Formula & Space group & Case & Method & Remark & Result & experiment \\
\hline
trigonal BaFeZnF$_6$ & P312 & - & r²SCAN & - & ΔH$_f$ -3.0 eV/atom & - \\
monoclinic Cs$_4$AuCuAs$_2$ & C2/m & -0.75% uniaxial strain parallel to [100] & PET-MAD-S 1.6 (machine-learned potential) & - & strain energy E$_s$ 0.148 meV/atom; uniaxial normal stress (compression negative) -0.176 GPa & - \\
CsKNa3H5 & Cm & - & PBEsol & doubtful: the cell and its end members may not have kept one structure & mixing energy relative to CsK$_4$H$_5$ and CsNa$_4$H$_5$ in the C2/m structure 16.88 meV/atom & - \\
MnAlO3 & R-3 & - & r²SCAN & not the ground state & ΔH$_f$ -2.6 eV/atom & - \\
orthorhombic TaNb$_2$C$_2$ & Immm & - & SOGGA & - & DOS within ~0.2 eV of E$_F$ 0.353 states/eV per atom & - \\
tetragonal SnSi$_2$ & I4$_1$/amd & (110)-plane biaxial strain: -0.8% & PBEsol on HSE06 bands + SOC & - & electron mobility perpendicular to the strained plane at room temperature 1728 cm²/(V s); 300 K hole mobility μ$_p$, avg. over crystal directions 4142 cm²/(V s); average μ$_h$ in the strain plane at room temperature 4344 cm²/(V s); hole mobility μ$_⊥$ at room temperature (perpendicular to the strain plane) 3740 cm²/(V s) & - \\
GaPO4 & F-43m & - & HSE06 & - & calculated direct band gap 6.488 eV & GaPO4 (P3121): band gap 7.1 eV \\
tetragonal LiAgGa$_2$Se$_4$ & I$\bar{4}$ & - & MACE-MPA-0+D3(BJ) (machine-learned potential) & - & atomic volume 24 Å3/atom & - \\
orthorhombic YLuO$_3$ & Pnma & (001)-plane biaxial strain: +4.5% & r²SCAN & - & static ε$_r$ 34 & - \\
monoclinic MgCd$_2$ZnS$_4$ & Pm & - & r²SCAN & - & hole conductivity effective mass (directional harmonic mean) 0.540 mₑ & - \\
orthorhombic InSc$_2$Al$_2$N$_5$ & Imm2 & - & r²SCAN & - & maximum zone-centre phonon frequency ω$_{max}$ of the modelled cell 722.0 cm⁻¹ & - \\
Pb2CdSnSe4 & R3m & - & PBEsol & - & unit-cell edge length a 4.215 Å; c-axis length 41.01 Å; density 7.591 g/cc; mean nearest-neighbour distance 2.945 Å & - \\